Computed values

Formula; Symmetry; Case; Functional; Volume [Å³/atom]; expt.
chalcopyrite SnZnAs2; I-42d; +0.5% biaxial strain in the (001) plane; HSE12s; 25.5; unstrained SnZnAs2 (I-42d): volume 25.04 Å³/atom (diffraction)
AuCoPd2; P4/mmm; -; optB86b-vdW; 14.6; -
Mo2SnN; R3m; -; HSE12s; 14.5; -
SnSi3; P3m1; -3% uniaxial strain along [0001]; PBEsol; 22.8; -
SrCs2F4; I4/mmm; -; HSE06; 24.4; -
Ca6MgCd3In2; I4mm; -; HSE06; 29.2; -
RuLa2Ca2; P4/mmm; -; optB88-vdW; 35.1; -
In2PAs; R3m; +1% biaxial strain in the (0001) plane; r2SCAN; 27.5; -
ZnCd3Mg2O6; C2; -; PBEsol0; 16.6; -
Ni4PtMn; Cmmm; +1.5% uniaxial strain along [100]; r2SCAN; 12.0; -
Cu4Zn2Si2Se7S; Pm; -; HSE06; 21.1; -
SnCdAsSb; R3m; +1.5% uniaxial strain along [0001]; BLYP; 35.2; -